Calculated properties

When double perovskite Sr2YbNbO6 is calculated with r2SCAN+D3 (remark: in its own antiferromagnetic order), the net moment is 0.00 μB per atom.
We ran r2SCAN on FeGe(OH)6 (P1) and found that its net moment is 0.14 μB per atom.
When A15 V3Ga is calculated with optB88-vdW, the net moment is 0.00 μB per atom.
We ran r2SCAN+D4 on cochromite (CoCr2O4) and found that its net moment is 0.43 μB per atom. In the lab, it shows a saturation moment per atom of 0.0257 μB (spinel, 4 K).
When tetragonal CeC2 is calculated with SCAN (remark: in its own antiferromagnetic order), the net moment is 0.00 μB per atom.
When Ti5Si3 (P63/mcm) is calculated with OFR2, the net moment is 0.00 μB per atom.
We ran r2SCANh on CoS2 (Pa-3) and found that its net moment is 0.33 μB per atom. Experimentally, it has a saturation moment per atom of 0.2933 μB (single crystal, 4.2 K, magnetization).
We ran r2SCAN+D4 on WAl4 (Cm) and found that its net moment is 0.00 μB per atom.